DFT results

Compound; Symmetry; System; Functional; Remark; Result; measured
HgZn2Cd2STe4; C2; -; DFT-HSE06; -; calculated band gap 1.44 eV; -
ZrTa2WC4; -; (11-20) thin film, with a thickness of about 8 Å; DFT-HSE06; -; calculated band gap 0.00 eV; -
hcp Co; P63/mmc; Al substituting for Co, 1 in 36; MGGAC; doubtful; total spin magnetic moment of the cell 61.67 μ_B; -
GeO (germanium monoxide); #31; two-dimensional structure, 1L; HISS; -; ionisation energy 6.81 eV; -
ordered InSe0.5S0.5; #31; two-dimensional structure, 2L; HISS; -; calculated band gap 2.40 eV; -
CoGe2 (cobalt digermanide); #12; (100) facet, thickness t = 14.4 Å; DFT-PBEsol; -; work function 4.74 eV; -
CoMn2S4; #12; -; DFT-PBEsol; not the ground state; mean separation ⟨d⟩ between manganese and its 6 closest neighbors 2.290 Å; -
C40 TaSi2; P6422; -; DFT-PBEsol; -; "elastic stiffness constant C33 488.3 GPa; elastic stiffness constant C44 140.3 GPa; polycrystalline Poisson's ratio ν (Hill average) 0.197; longitudinal wave speed cL in a polycrystal 6.578 km/s; polycrystalline shear wave velocity 4.040 km/s; elastic-constant Debye temperature TD 546.9 K"; C33 = 476.7 GPa (at room temperature, by resonant ultrasound spectroscopy), C44 = 143.7 GPa (resonant ultrasound spectroscopy), Poisson's ratio = 0.19 (295 K, resonant ultrasound spectroscopy), Debye temperature = 552 K (from elastic constants, resonant ultrasound)
Ba2RuH6; #225; V(Ru)^0 defect, calculated in a cell of 36 atoms; SCAN+rVV10; -; "total spin magnetic moment of the cell 2 μ_B; highest spin moment of any atom 0.557 μ_B"; -
Pd4Cd5; #139; -; MS-PBEl; -; density of states within about 0.4 eV of the Fermi energy 0.347 states/eV per atom; -
TaW4Mo5; P4/mmm; (101) surface, 6.2 Å film; DFT-r2SCAN; -; "average nearest-neighbor distance 2.576 Å; film thickness (nucleus to nucleus) 5.322 Å; shortest interatomic distance d_min 2.541 Å"; -
ilmenite-type magnesium metagermanate; #148; Hf(Mg) defect, substitution level 1/8; DFT-HSE06; -; "calculated max. energy gap near EF 3.217 eV; calculated energy separation between the highest filled and lowest empty states 2.507 eV"; undoped MgGeO3 (Pbca): optical gap = 5.68 eV (polycrystal, 295 K, diffuse reflectance)
Mg4IrRh3(10-10) slab; #166; thickness t = 5.0 Å; DFT-HSE06; doubtful: it includes the strain energy of another functional's geometry; surface energy σ 1.89 J m⁻²; -
hexagonal Laves phase Be2Re(10-10) slab; -; thickness t = 7.5 Å; DFT-PBEsol; -; density of states within about 0.2 eV of the Fermi energy 0.510 states/eV per atom; -
TiTaCu; #129; V(Ti)^0 defect, 24-atom host supercell, chemical potentials taken from the elemental phases; vdW-DF2; doubtful: it includes the strain energy of another functional's geometry; ΔEf 1.79 eV; -
Eu2PBr(11-20) slab; #166; thickness t = 8.4 Å; DFT-PBEsol; doubtful; density of states within about 0.2 eV of the Fermi energy 2.067 states/eV per atom; -
Pd2AuZn; #123; -; DFT-PBEsol; -; incompressibility 174 GPa; -
In2Ga6As6BiP; #6; -; DFT-PBEsol; -; "density of states within about 0.4 eV of the Fermi energy 0.084 states/eV per atom; InGa3As3P–InGa3As3Bi mixing energy (R3m endmembers as reference) 12.40 meV atom⁻¹"; -
CaTi2O4; #63; -; r2SCAN+rVV10; -; density of states within about 0.4 eV of the Fermi energy 0.414 states/eV per atom; -
Hf2Fe3Sn; #194; -; DFT-HSE06; -; "density of states within about 0.4 eV of the Fermi energy 0.455 states/eV per atom; spin polarisation near the Fermi level -12.80 %; highest spin moment of any atom 2.787 μ_B"; -
Sc2Au2Zn3; #12; Zn(i)^0 defect, calculated in a cell of 28 atoms; DFT-r2SCAN; -; density of states within about 0.4 eV of the Fermi energy 0.461 states/eV per atom; -
SrTl2O2; #166; two-dimensional structure, 2L; vdW-DF-cx; -; ionisation energy 4.83 eV; -
Co4Pt2Cu(11-20) slab; #166; thickness t = 6.5 Å; DFT-r2SCAN; -; work function 4.68 eV; -
HfPd14Al; #123; V(Pd)^0 defect (site 2 of 5), 32-atom host supercell, chemical potentials taken from the elemental phases; DFT-PBEsol; -; ΔEf 1.31 eV; -
YAgSeTe; #35; Y(i)^0 defect, calculated in a cell of 32 atoms; DFT-r2SCAN; -; displacement d_max of the most displaced host atom 2.496 Å; -
Bi5S7; #12; V(S)^0 defect (site 3 of 4), calculated in a cell of 36 atoms; DFT-r2SCAN; -; "average outward displacement of the defect's nearest neighbors -0.267 Å; displacement d_max of the most displaced host atom 0.979 Å"; -
V5S8; C2/m; -; HSE12s; -; highest spin moment of any atom 1.955 μ_B; ordered moment = 1.5 μB (for V, neutron diffraction)
Sr2Au2Sb; C2/m; neutral Sb-on-Au antisite, 30-atom cell; DFT-r2SCAN; -; "average outward displacement of the defect's nearest neighbors 0.107 Å; displacement d_max of the most displaced host atom 0.384 Å"; -
HfS3 (hafnium trisulfide); #11; Te(S) defect (site 3 of 3), substitution level 1/24; rVV10; -; "calculated max. energy gap near EF 0.922 eV; calculated energy separation between the highest filled and lowest empty states 0.922 eV"; undoped HfS3 (monoclinic P2_1/m, P21/m): band gap = 2.45 eV (single crystal, UV-VIS absorption)
m-lanthanum niobate; -; Ru(Nb) defect, substitution level 1/4; r2SCAN+D3(BJ); -; "total spin magnetic moment of the cell 1 μ_B; highest spin moment of any atom 0.543 μ_B"; -
La3Ni3Ge2; -; (001) thin film, thickness ≈ 8 Å, indices referred to the ordered cell, Y substituted for the outermost La; DFT-HSE06; -; calculated band gap 0.00 eV; -
Mg3Sn5O8; #6; Sn(Mg)^0 defect (site 2 of 3), 32-atom host supercell, chemical potentials taken from the elemental phases; MACE-MPA-0+D3(BJ) (machine-learned potential); -; ΔEf 3.31 eV; -